Au6Hg5 (P63/mcm): calculated and measured properties

### Volume
| source | value | notes |
|---|---|---|
| DFT (r2SCAN) | 20.36 Å³/atom | calculated |
| expt. | 19.54 Å³/atom | diffraction |

### Density
| source | value | notes |
|---|---|---|
| DFT (r2SCAN) | 16.19 g/cm³ | calculated |
| expt. | 16.67 g/cm³ | hexagonal, X-ray density |
| expt. | 16.875 g/cm³ | hexagonal, in equilibrium with Hg, X-ray density |